First-principles data

Formula; Symmetry; Theory; Lattice parameter a [Å]; Unit-cell parameter b [Å]; Lattice parameter c [Å]; Calculated density [g/cm^3]; Average nearest-neighbor distance [Å]; Conventional-cell β [deg]; experimental value
Bi₇Cs₃Se₁₂; Cm; DFT-PBEsol; 27.21; 4.188; 13.14; 6.522; 2.943; 107.3; a = 27.733, b = 4.177, c = 13.286 Å (293 K, X-ray diffraction, on the paper's own axes)